First-principles data

Formula; Space group; System; lab value; Theory; Cell volume per atom [Å³/atom]
CoNiCuAl3; Pm; -1.5% biaxial strain in the (010) plane; -; PBEsol; 11.8
AlTaO4; P-4m2, No. 115; under 2.5 GPa; AlTaO4 (C2/m) at ambient pressure: volume 11.73 Å³/atom (diffraction); MACE-MPA-0 (machine-learned potential); 10.0